Simulation summary

## Sr₆N₂BiP [No. 225]
PBE results
volume: 28 Å³/atom

## Ge₂SnC₃ [No. 156]
MACE-MPA-0 (machine-learned potential) results
volume: 14 Å³/atom

## MgCdSSe [Pmm2]
r²SCAN results
volume: 26 Å³/atom

## MoWS₄ [No. 187], uniaxial strain ∥ [112̄0]: +1%
GFN1-xTB (tight binding) results
remark: doubtful: it relaxed to a cell whose proportions differ from the given one's by over 8%
volume: 17 Å³/atom

## PtPd2NiSi4 [P4mm], -1.2% biaxial strain in the (001) plane
PBEsol results
volume: 13 Å³/atom

## Cr₂LiNaF₈ [No. 71]
PBEsol results
volume: 12 Å³/atom

## Sn₃ZnO₄ [No. 99]
PBE+D3(BJ) results
volume: 17 Å³/atom

## AlSb [No. 59], (100) in-plane biaxial strain of -1.6%
SevenNet-0 (machine-learned potential) results
remark: doubtful
volume: 23 Å³/atom
measured: unstrained AlSb (F-43m): volume = 28.86 Å³/atom (diffraction)

## Cd₃MgS₂Se₂ [No. 8], (001) in-plane biaxial strain of -3%
PBEsol results
volume: 25 Å³/atom

## Bi₂O₂Se [No. 139], (001) in-plane biaxial strain of -0.8%
PBEsol results
volume: 18 Å³/atom
measured: unstrained Bi2O2Se (I4/mmm): volume = 18.49 Å³/atom (diffraction)

## AlGa₂In₂As₅ [No. 8], uniaxial strain ∥ [001]: +1%
MACE-MPA-0 (machine-learned potential) results
volume: 26 Å³/atom

## PbSi₃C₂Ge₂ [No. 156]
MACE-MPA-0 (machine-learned potential) results
volume: 17 Å³/atom

## SnS₂ [No. 227], (001) in-plane biaxial strain of +2.25%
PBE results
volume: 25 Å³/atom

## CoTi₅Sb₂ [No. 140], (100) in-plane biaxial strain of +3%
PBE results
volume: 18 Å³/atom

## Si₂C₃ [No. 74], at 9 GPa
MACE-MPA-0 (machine-learned potential) results
remark: doubtful: it relaxed to a cell whose proportions differ from the given one's by over 8%
volume: 9 Å³/atom

## PtSi [P213]
r²SCAN results
volume: 15 Å³/atom
measured: PtSi (Pnma): volume = 14.79 Å³/atom (diffraction)